Calculated properties

Task: estimate the PBE result for NiPt [R-3m].
Answer: density of states within about 0.2 eV of the Fermi level 1.471 states/eV per atom, mean Fermi velocity 3.256 10⁵ m/s, spin polarisation near the Fermi level -66.09 % and largest spin moment on one atom 0.778 μB
Experiment gives Ni0.5Pt0.5 (alloy, Fm-3m) an ordered moment of 0.28 μB (for Ni, magnetic diffuse neutron scattering).

Q: What does vdW-DF2 give for α-Zr?
A: The volume is 24.6 Å³/atom.
When it is measured, the volume is 23.28 Å³/atom (diffraction).

Q: What does r2SCAN+D3(BJ) give for Ga5Al3Se8 [P3m1, no. 156] (+1% biaxial strain in the (0001) plane)?
A: The lattice constant a is 3.787 Å, the lattice constant c is 32.20 Å, the density is 4.407 g/cm³, the mean distance to the nearest neighbour is 2.458 Å, the shortest distance from Al to its first shell of neighbours is 2.450 Å and the longest distance from Al to its first shell of neighbours is 2.483 Å.

Q: What does PBE give for SbSe3 [P4/mmm, no. 123] (+3.6% shear strain between [001] and [100])?
A: The calculated band gap is 0.00 eV.

Task: estimate the HSE03 result for BaSrPb2O6 [P4/mmm, no. 123].
Answer: calculated band gap 0.00 eV

Q: What does revPBE give for Fe4SbP [P4mm, no. 99] (remark: doubtful: it includes the strain energy of another functional's geometry)?
A: The formation energy is 0.05 eV/atom.

Q: What does revTPSS give for PbCdSeTe [R3m, no. 160]?
A: The formation energy is -0.42 eV/atom.

Task: estimate the PET-OMat-S (machine-learned potential) result for Fe2P-type Pd2Si (at 2.5 GPa).
Answer: volume 14.2 Å³/atom
Measurements on Pd2Si (P-62m) at ambient pressure find a volume of 13.94 Å³/atom (diffraction).

Q: What does SevenNet-l3i5 (machine-learned potential) give for Hf2Zr3Se10 [C2/m] (remark: doubtful: it relaxed to a cell whose proportions differ from the given one's by over 8%)?
A: The shear modulus (Hill average) is 30.76 GPa, the Young's modulus (Hill average) is 82.16 GPa, the Poisson's ratio (Hill average) is 0.336, the longitudinal speed of sound in a polycrystal is 4.273 km/s, the transverse speed of sound in a polycrystal is 2.125 km/s and the elastic Debye temperature is 249.3 K.

Q: What does r2SCAN give for SiH [P-3m1, no. 164] (-3% biaxial strain in the (0001) plane) (remark: doubtful)?
A: The hole mass (harmonic mean over directions) is 0.279 m_e.

Q: What does PET-OMat-S (machine-learned potential) give for In3PAs2 [P3m1, no. 156]?
A: The volume is 28.6 Å³/atom.

Q: What does LDA (VWN) give for CoCu2Al3 [Fmm2, no. 42]?
A: The density of states within about 0.2 eV of the Fermi level is 0.498 states/eV per atom.

Q: What does r2SCAN give for Cu2AlSe2 [I4/mmm, no. 139] (on the lattice of Cu2TlSe2)?
A: The calculated band gap is 0.00 eV.

Task: estimate the revPBE result for Hf2ZrTiSi4 [Pm, no. 6] (+0.8% biaxial strain in the (010) plane).
Answer: density of states within about 0.2 eV of the Fermi level 0.273 states/eV per atom

Q: What does PBE give for KNa2SbI6 [P4/m, no. 83]?
A: The electron effective mass is 0.13 m_e.

Q: What does HSE06@PBE give for Sn3SSe5 [R3, no. 146] (-1.5% biaxial strain in the (0001) plane)?
A: The calculated band gap is 1.15 eV.
As measured, unstrained Sn3SSe5 (alloy, P-3m1) has an optical gap of 1.41 eV (300 K, piezoreflectance).

Task: estimate the r2SCAN+D3(BJ) result for InAlSb2 [P-4m2, no. 115].
Answer: lowest optical phonon at the zone centre (negative if imaginary) 51.15 cm⁻¹

Q: What does PBEsol give for Ca5OS4 [I4/mmm]?
A: The volume is 20.9 Å³/atom.

Task: estimate the MACE-MPA-0 (machine-learned potential) result for Sr2HfRuO6 [P4/mcc, no. 124] (+2.4% biaxial strain in the (001) plane, other dimensions held).
Answer: energy relative to the unstrained cell 15.62 meV/atom and mean in-plane stress, positive in tension 7.438 GPa

Q: What does r2SCAN give for CaSrO4 [I422, no. 97]?
A: The volume is 12.6 Å³/atom.

Task: estimate the PBEsol result for NaBiHf2O6 [Fm-3m, no. 225].
Answer: volume 13.4 Å³/atom

Q: What does MACE-MPA-0 (machine-learned potential) give for RuTeSe [Pmn21]?
A: The bulk modulus is 136 GPa.

Task: estimate the PBEsol result for Li3PbGaTe4 [P-43m] (remark: doubtful).
Answer: hole mass (harmonic mean over directions) 0.476 m_e

Q: What does HSEsol give for Sr2CaO3 [P-3m1] (-1.2% biaxial strain in the (0001) plane)?
A: The calculated band gap is 4.76 eV.

Task: estimate the PBE+D3(BJ) result for SnZnO2 [P4mm, no. 99] (at 0.5 GPa).
Answer: change in volume -2.245 %

Q: What does PBE+D3(BJ) give for W3MoSSe7 [P3m1, no. 156]?
A: The formation energy is -0.64 eV/atom.

Q: What does PBEsol give for K2O [Fm-3m, no. 225]?
A: The bulk modulus is 31 GPa.

Q: What does LDA give for HgZnS2 [R3m] (+3% biaxial strain in the (0001) plane) (remark: doubtful: the gap is so narrow that the bands may be crossed or inverted)?
A: The calculated smallest direct gap is 0.121 eV.

Q: What does Stillinger-Weber (force field) give for CdHgSeTe [P3m1] (remark: without LO-TO splitting)?
A: The highest zone-center phonon is 240 cm-1.

Q: What does PBE give for MnS [R-3m]?
A: The volume is 16.9 Å³/atom.
When MnS (F-43m) is measured, the volume is 21.95 Å³/atom (diffraction).

Task: estimate the LDA (VWN) result for GaSc3N4 [I4/mmm].
Answer: calculated band gap 0.49 eV

Q: What does PBEsol give for Mg2CdZn3O6 [Cm, no. 8]?
A: The formation energy is -1.76 eV/atom.